We ran PBEsol on the (100) surface of BaSrO4 [Pmn21] (7.6 Å film) and found that its ionization potential is 3.4 eV.

Experimentally, SnS2 (2H polytype, hexagonal layered, P-3m1) has an ionisation energy of 6.44 eV (single crystal, (001) face, 300 K, XPS valence band and secondary electron cut-off). We ran PW91 on tin disulfide(001) [Fd-3m, cubic] (5.3 Å thin film) and found that its ionization potential is 6.0 eV.

When a thin (110)-oriented layer of gallium phosphide (thickness of about 8 Å, with substitution of the outermost P by N) is calculated with PBEsol, the ionization potential is 5.1 eV.

Measurements on GeS (orthorhombic (GeS-type, Pnma)) find an ionisation energy of 5.7 eV (photoemission). When a free-standing 2D crystal of orthorhombic germanium monosulfide [Pnma, orthorhombic] (number of layers: 1) is calculated with rev-vdW-DF2, the ionization potential is 5.1 eV.

Experiment gives SiO2 (amorphous) an ionisation energy of 9.4 eV. When the (10-10) surface of SiO2 [R32] (4.6 Å film) is calculated with PBE, the ionization potential is 7.1 eV.

When a neutral Te vacancy (3-fold site) in a sheet of GeBi$_{2}$Te$_{4}$ (28 atoms/cell) is calculated with PBE (remark: doubtful), the ionization potential is 4.7 eV.

We ran PBEsol on AlIn$_{4}$P$_{3}$As$_{2}$(010) [Cm, monoclinic] (8.3 Å thin film) and found that its ionization potential is 5.2 eV.

We ran LDA on the (0001) surface of alpha-quartz GeO2 [P3121] (5.6 Å film) and found that its ionization potential is 8.3 eV.

We ran HSE06@PBE on a free-standing 2D crystal of AsSbSeTe$_{2}$ [R3m, rhombohedral] (2-layer stack) (remark: doubtful) and found that its ionization potential is 4.8 eV.

When Zn$_{3}$MgS$_{3}$Se(11-20) [R3m, rhombohedral] (3.9 Å thin film) is calculated with PBE, the ionization potential is 6.2 eV.

We ran RPBE on wurtzite boron nitride(10-10) (8.8 Å thin film) and found that its ionization potential is 6.2 eV.

When AlInPAs(010) [Cc, monoclinic] (8.2 Å thin film) is calculated with PBEsol, the ionization potential is 5.4 eV.

When a free-standing 2D crystal of PtSn$_{2}$S$_{3}$Se$_{3}$ [Cm, monoclinic] (number of layers: 1) is calculated with PBE (remark: doubtful), the ionization potential is 5.7 eV.

We ran PBE+D3 on the (11-20) surface of InAlO3 [R3c] (5.2 Å film) and found that its ionization potential is 6.5 eV.

When the (11-20) surface of MgZnO2 [R-3m] (7.6 Å film) is calculated with PBE, the ionization potential is 4.8 eV.

We ran r2SCAN on orthorhombic barium chloride(001) [Pnma, orthorhombic] (18.7 Å thin film) and found that its ionization potential is 6.9 eV.

We ran PBE+D3(BJ) on a free-standing 2D crystal of γ-indium monoselenide [R3m, rhombohedral] (number of layers: 1) and found that its ionization potential is 6.0 eV.

We ran HSE06@PBE on the (010) surface of PbZrS3 [Pnma] (5.6 Å film) and found that its ionization potential is 6.0 eV.

We ran PBE on the (11-20) surface of Pb3C2Ge [P3m1] (4.0 Å film) and found that its ionization potential is 4.6 eV.

When AlGaNP(11-20) [P3m1, trigonal] (5.3 Å thin film) is calculated with PBEsol, the ionization potential is 5.4 eV.

When the (111) surface of cubic Ag2O [Pn-3m] (5.4 Å film) is calculated with r2SCAN, the ionization potential is 5.4 eV.

When a free-standing 2D crystal of Ga$_{2}$SeS [P-3m1, trigonal] (2-layer stack) is calculated with PBE+D3(BJ), the ionization potential is 5.6 eV.

Experiment gives CdTe (phase not stated) an ionisation energy of 5.78 eV (photothreshold). When the (10-10) surface of wurtzite CdTe [P63mc] (12.1 Å film) is calculated with HSE06@PBE, the ionization potential is 5.7 eV.

When HInO$_{2}$(100) [Pmn2$_{1}$, orthorhombic] (6.5 Å thin film) is calculated with PBE0@PBE, the ionization potential is 8.4 eV.

We ran PBEsol on a thin (001)-oriented layer of copper(I) sulfide (thickness of about 8 Å, with substitution of the outermost Cu by Au) and found that its ionization potential is 4.8 eV.

When the (110) surface of CdO [F-43m] (5.4 Å film) is calculated with PBEsol, the ionization potential is 5.6 eV.

When zirconia(010) [Pnma, orthorhombic] (8.0 Å thin film) is calculated with BLYP, the ionization potential is 7.1 eV.

When ilmenite cadmium metastannate(0001) [R-3, rhombohedral] (15.0 Å thin film) is calculated with vdW-DF-cx, the ionization potential is 6.3 eV.

We ran HSE06@PBE on the (010) surface of Ta2O5 [Cmmm] (6.6 Å film) and found that its ionization potential is 6.9 eV.

We ran LDA on a free-standing 2D crystal of InSb$_{2}$Se$_{4}$Br [C2/m, monoclinic] (2-layer stack) and found that its ionization potential is 5.8 eV.

When Ge$_{2}$STe(010) [Cm, monoclinic] (4.0 Å thin film) is calculated with optB88-vdW, the ionization potential is 5.2 eV.

In experiments on SnS (Pnma), the ionisation energy is 4.71 eV (single crystal, 300 K, XPS). We ran HSE06@PBE on the (010) surface of α-SnS [Pnma] (4.0 Å film) and found that its ionization potential is 5.5 eV.